First-principles data

| crystal | symmetry | case | theory | remark | result | expt. |
|---|---|---|---|---|---|---|
| tetragonal Co3Pt2Si10 | I4/mmm | with the lattice vectors of Co3Ni2Si10 | LDA (VWN) | - | density of states within about 0.4 eV of the Fermi level 0.211 states/eV per atom | - |
| trigonal Y2GaAlN4 | P3m1 | - | GGA-PBE | doubtful: it includes the strain energy of another functional's geometry | energy of formation -1.07 eV/atom | - |
| orthorhombic HfMoWTiO8 | Pmmm | (100) in-plane biaxial strain of +2% | LAK | doubtful: the cells may be in different spin or electronic states, so their differences needn't come from the stated change | net moment 0.20 μB/atom | - |
| orthorhombic HfWTi2O8 | C222 | +3% (001) biaxial strain, out-of-plane dimension fixed | PET-OMat-S (machine-learned potential) | - | energy relative to the unstrained cell 25.46 meV/atom; mean in-plane stress, positive in tension 10.02 GPa | - |
| cubic ScRu | Pm-3m | with the lattice vectors of TiRu | GGA-PBE | - | density of states within about 0.2 eV of the Fermi level 0.682 states/eV per atom; mean Fermi velocity 6.402 10⁵ m/s | - |
| hexagonal LiBeBi | P63/mmc | - | PET-MAD-S 1.6 (machine-learned potential) | without LO-TO splitting | top optical phonon 491 cm-1 | - |
| cubic ZrO2 | Fm-3m | - | GGA-PBEsol | without LO-TO splitting | top optical phonon 566 cm-1 | ZrO2 (monoclinic, P21/c): highest zone-centre phonon 753 cm⁻¹ (powder, Raman spectroscopy) |
| monoclinic SnGeSi4N8 | Pm | - | MACE-MPA-0 (machine-learned potential) | without LO-TO splitting | top optical phonon 971 cm-1 | - |
| tetragonal ScHf3Al12 | P4mm | under uniaxial strain of -1% in the [001] direction | SevenNet-l3i5 (machine-learned potential) | - | energy relative to the unstrained cell 0.539 meV/atom; uniaxial stress, positive in tension -0.972 GPa | - |
| trigonal HfZr3N4 | P-3m1 | P-3m1 ordered phase, 25% dissimilar pairs | PW91 | doubtful: it includes the strain energy of another functional's geometry | energy relative to the P-6m2 order 0.083 meV/atom | - |
| trigonal VW2NbS8 | P3m1 | (0001) in-plane biaxial strain of +0.75% | PBE+D3(BJ) | doubtful: the average over energy may be far from the value at the Fermi level itself, and can even change the other way | density of states within about 0.4 eV of the Fermi level 0.303 states/eV per atom; spin polarisation near the Fermi level -15.26 % | - |
| rhombohedral Fe4CuNi2 | R-3m | - | PET-OMat-S (machine-learned potential) | - | elastic constant C11 255.7 GPa; elastic constant C12 132.9 GPa; elastic constant C13 73.40 GPa; elastic constant C33 319.8 GPa; elastic constant C44 22.38 GPa | - |
| rutile (TiO2) | - | - | GGA-PBEsol | - | volume 10.4 Å³/atom | volume 10.41 Å³/atom (diffraction) |
| orthorhombic PbGeZrTiO6 | Pmm2 | with the lattice vectors of SnPbZrTiO6 | GGA-PBEsol | - | calculated smallest direct gap 2.683 eV | - |
| BiAsSeTe2 | R3m | - | PET-OMat-S+D3(BJ) (machine-learned potential) | - | shear modulus (Hill average) 20.53 GPa; Young's modulus (Hill average) 52.30 GPa; elastic constant C11 72.58 GPa; elastic constant C12 19.41 GPa; elastic constant C13 27.86 GPa; elastic constant C33 52.57 GPa | - |
| BaCu2S2 | I4/mmm | +2% uniaxial strain along [100] | PBE+D3 | - | lowest optical phonon at the zone centre (negative if imaginary) 73.62 cm⁻¹ | - |
| trigonal TaNbCr2Al2C2 | P3m1 | - | GGA-PBE | - | density of states within about 0.2 eV of the Fermi level 0.518 states/eV per atom | - |
| Ni2In-type Co2Ge | - | P = 10 GPa | r²SCAN | - | volume 10.7 Å³/atom | - |
| orthorhombic Hf2WVO8 | Cmmm | +2% (100) biaxial strain, out-of-plane dimension fixed | r²SCAN | - | net moment 0.25 μB/atom | - |
| cubic MgAgZn2 | Fm-3m | - | PET-OMat-S (machine-learned potential) | - | energy of formation -0.07 eV/atom | - |
| monoclinic GaAlN2 | C2/m | - | PET-MAD-S 1.6 (machine-learned potential) | - | energy of formation -0.83 eV/atom | - |
| tetragonal TaMnC | I-4m2 | - | r²SCAN | not the ground state | calculated band gap 0.00 eV | - |
| SrLaGaO4 | I4mm | - | WC | - | hole mass (harmonic mean over directions) 2.181 m_e | - |
| trigonal InAl2P3 | P3m1 | - | GFN1-xTB (tight binding) | - | bulk modulus 69 GPa | - |
| InBCO | - | sheet | LDA | doubtful | electron affinity 6.81 eV | - |
| rhombohedral LaLuAl2O6 | R32 | - | GGA-PBEsol | - | lattice constant a 5.285 Å; lattice constant c 12.80 Å; density 7.463 g/cm³; mean distance to the nearest neighbour 1.971 Å; shortest distance from La to its first shell of neighbours 2.366 Å; longest distance from La to its first shell of neighbours 2.366 Å | - |
| hexagonal HfNb5N6 | P-6m2 | +2.4% strain along the [11-20] axis, no transverse cell relaxation | LDA | - | density of states within about 0.4 eV of the Fermi level 0.260 states/eV per atom | - |
| CdMnSSe | Cm | - | GGA-PBEsol | - | lattice constant a 6.996 Å; lattice constant b 4.111 Å; lattice constant c 6.713 Å; density 4.788 g/cm³; mean distance to the nearest neighbour 2.422 Å; β of the conventional cell 90.77 ° | - |
| orthorhombic SrCoGeO4 | Pnma | - | PBE+U | - | largest spin moment on one atom 2.730 μB | - |
| rhombohedral Mo6NiSe8 | R-3 | - | MACE-MPA-0 (machine-learned potential) | - | lowest optical phonon at the zone centre (negative if imaginary) -100.2 cm⁻¹ | - |
| monoclinic CsH2PO4 | P21/m | under uniaxial strain of -3% in the [001] direction | GGA-PBEsol | without LO-TO splitting | top optical phonon 2507 cm-1 | unstrained CsH2PO4 (P21): highest zone-centre phonon 2680 cm⁻¹ (80 K, Raman) |
| hexagonal TiMoN2 | P-6 | under uniaxial strain of -1% in the [11-20] direction | GGA-PBE | - | volume 10.5 Å³/atom | - |